DFT results

When HgPtF6 (space group R-3, #148) (uniaxial [0001] strain of +1.6%) is calculated with DD-RSH-CAM, the calculated smallest direct gap is 6.091 eV. When Y4CaSrO8 (space group Amm2) (-1.2% biaxial strain parallel to (001)) is calculated with DFT-r2SCAN, the volume is 14 Å³ per atom. When SnGe$_{11}$Si$_2$ (space group R3m) (under 4 GPa) is calculated with DFT-r2SCAN, the volume is 22 Å³ per atom. We ran DFT-PBEsol on Cu$_3$SbTe$_4$ (space group I-42m) (+2% (001) biaxial strain) and found that its calculated band gap is 0.0 eV. When Pb$_2$Cd$_2$ZnSe$_5$ (space group Cm) is calculated with DFT-r2SCAN, the hole mass (harmonic mean over directions) is 0.397 m_e. When CTe2 (space group Pbcn) is calculated with GW (G0W0@PBEsol), the calculated smallest direct gap is 1.734 eV. When Ba$_2$MgSeO$_6$ (space group Fm-3m) is calculated with DFT-PBEsol, the median energy of the optical transitions is 9.008 eV. When Ba2HgSbBi (space group Cmc21) (+1.5% biaxial strain in the (001) plane, other dimensions held) is calculated with DFT-r2SCAN, the mean distance to the nearest neighbour is 3.242 Å, the shortest distance from Ba to its first shell of neighbours is 3.485 Å and the longest distance from Ba to its first shell of neighbours is 3.649 Å. We ran r²SCAN+D3(BJ) on Ti$_2$S$_3$Se (space group P3m1) and found that its density of states within about 0.2 eV of the Fermi level is 0.370 states/eV per atom. We ran BLYP on In$_2$O$_6$BrCl (space group R3m) (remark: without LO-TO splitting) and found that its highest zone-center phonon frequency is 765 cm⁻¹. When C$_3$H$_3$BrO$_2$ (space group Cmc2$_1$) (under 1 GPa) is calculated with r²SCAN+rVV10, the mean electron effective mass is 3.48 electron masses. When ZrTi$_3$S$_8$ (space group R-3m) is calculated with r²SCAN+D3(BJ), the volume is 21 Å³ per atom. We ran DFT-r2SCAN on PuPt$_2$Si$_2$ (space group P4/nmm) (+0.5% (001) biaxial strain) (remark: not the ground state) and found that its volume is 18 Å³ per atom. We ran optPBE-vdW on PdSe$_2$ (space group P2$_1$/c) (-2% (010) biaxial strain) and found that its calculated smallest direct gap is 0.536 eV. When C$_{16}$H$_{11}$ISe (space group P1) is calculated with DFT (LDA) (remark: doubtful: it includes the strain energy of another functional's geometry), the formation energy is 0.1 eV per atom. We ran SCAN+rVV10 on K$_6$AsBi (space group P-6m2) (-1% (10-10) biaxial strain) and found that its energy relative to the unstrained cell is 0.580 meV/atom and its mean in-plane stress, positive in tension is -0.298 GPa. When B$_2$PAs (space group P3m1) is calculated with DFT-PBEsol, the volume is 13 Å³ per atom. We ran DFT-r2SCAN on Ga$_2$B$_3$NSb$_4$ (space group R3m) and found that its formation energy is 0.6 eV per atom. When Sr$_2$SI$_2$ (space group P-3m1) is calculated with DFT (LDA), the calculated smallest direct gap is 3.252 eV. We ran SCC-DFTB+LJ (tight binding) on C$_{18}$H$_{16}$S$_2$ (space group P2$_1$/c) (under 1.5 GPa) (remark: doubtful) and found that its hole mass (harmonic mean over directions) is 3.963 m_e. When BaHfAs$_2$O$_8$ (space group P-3m1) is calculated with DFT-PBEsol, the mean electron effective mass is 0.47 electron masses. When Mg2GaSbN4 (space group Pmc21) is calculated with PET-MAD-S 1.6 (machine-learned potential), the formation energy is -0.5 eV per atom. When P$_4$Te$_3$S$_3$ (space group Cm) is calculated with DFT (LDA) (remark: doubtful: it includes the strain energy of another functional's geometry), the formation energy is 0.0 eV per atom. As measured, UPTe (I4/mmm) has a volume of 23.85 Å³/atom (diffraction). When UPTe (space group I4/mmm) is calculated with DFT-PBEsol, the volume is 22 Å³ per atom.